KEuNi2As2 (space group P-3m1) by PET-OMat-S (machine-learned potential) → shear modulus (Hill average) 21.42 GPa, Young's modulus (Hill average) 56.07 GPa, elastic constant C11 107.8 GPa, elastic constant C12 68.12 GPa, elastic constant C13 18.02 GPa, elastic constant C33 59.17 GPa
WMo2 (space group Fmmm), +2% axial strain in the [001] direction by r2SCAN meta-GGA → density of states within about 0.2 eV of the Fermi level 0.488 states/eV per atom, mean Fermi velocity 8.243 10⁵ m/s
PbGeAs2 (space group R3m) by r²SCAN+D3(BJ) (remark: doubtful: it includes the strain energy of another functional's geometry) → formation energy 0.07 eV per atom
wurtzite ZnO (space group P63mc), +0.5% uniaxial strain along [0001] by Tersoff (force field) → volume 11.8 Å³ per atom; vs observed: unstrained ZnO (P63mc): volume 11.90 Å³/atom (293 K, diffraction)
rutile RuO2, +1% axial strain in the [001] direction by GFN1-xTB (tight binding) → energy relative to the unstrained cell 0.694 meV/atom, uniaxial stress, positive in tension 2.546 GPa
ordered HgSe0.25Te0.75 (space group P-43m) by DFT (PBE) → formation energy -0.17 eV per atom
AlNi (space group P4/mmm), on the lattice of AlCu by SevenNet-l3i5 (machine-learned potential) (remark: doubtful: it relaxed to a cell whose proportions differ from the given one's by over 8%) → bulk modulus 103 GPa; vs observed: unstrained AlNi (Pm-3m): bulk modulus 158 GPa
Li2CaSi (space group Fm-3m) by DFT (PBEsol) (remark: doubtful) → density of states within about 0.4 eV of the Fermi level 0.068 states/eV per atom
ZrSnS4, sheet by HSE06@PBE → calculated smallest direct gap 1.888 eV
YScInN3 (space group P3m1), +3.6% shear strain between [11-20] and [0001] by HSEsol → calculated band gap 2.14 eV
In5GaN5Sb (space group P3m1) by r2SCAN meta-GGA (remark: without LO-TO splitting) → highest zone-center phonon 683 cm⁻¹
Ge5SiN8 (space group R-3m), +1.5% biaxial strain in the (11-20) plane by DFT (PBE) (remark: doubtful) → hole mass (harmonic mean over directions) 0.797 m_e
Li2AgAl3O6 (space group C2/m), (001) plane strained biaxially by -2.4% by PBE0@PBE → calculated band gap 4.84 eV
PbSrHf2O6 (space group Fm-3m) by DFT (PBEsol) (remark: without LO-TO splitting) → highest zone-center phonon 868 cm⁻¹
Sb2SeTe2, sheet, +3% uniaxial strain along a shortest lattice vector by DFT (PBEsol) → electron effective mass 0.10 electron masses
PdAgCuIn (space group P3m1) by DFT (PBE) → formation energy -0.01 eV per atom
GaAlAs2 (space group C2) by DFT (PBE) → formation energy -0.42 eV per atom
MoP (space group P-6m2), -0.8% uniaxial strain along [11-20] by PET-MAD-S 1.6 (machine-learned potential) → volume 14.4 Å³ per atom; vs observed: unstrained MoP (P-6m2): volume 14.35 Å³/atom (diffraction)
CoAg2Al3 (space group P3m1), magnetic ordering: ferromagnetic by DFT (PBEsol) → magnetic moment 0.17 μB per atom
ordered Ga1.5Al0.5NP (space group Cmm2), (001) plane strained biaxially by +1.2% by MACE-MPA-0 (machine-learned potential) → lowest optical phonon at the zone centre (negative if imaginary) 107.7 cm⁻¹
Sr2ScNbO6 (space group P4/mmm) by SevenNet-l3i5+D3(BJ) (machine-learned potential) → formation energy -3.10 eV per atom
HgZnTe2 (space group P3m1) by r2SCAN meta-GGA → lowest optical phonon at the zone centre (negative if imaginary) 26.66 cm⁻¹
TaNbO5 (space group P1), P1-ordered, unlike-pair fraction 67% by SevenNet-l3i5 (machine-learned potential) (remark: doubtful: the cells may differ in a second way, such as a distortion that only some of them made, so their differences needn't come from the stated change) → volume 14.4 Å³ per atom
Al3PAsSb (space group Imm2) by DFT (PBEsol) → bulk modulus 69 GPa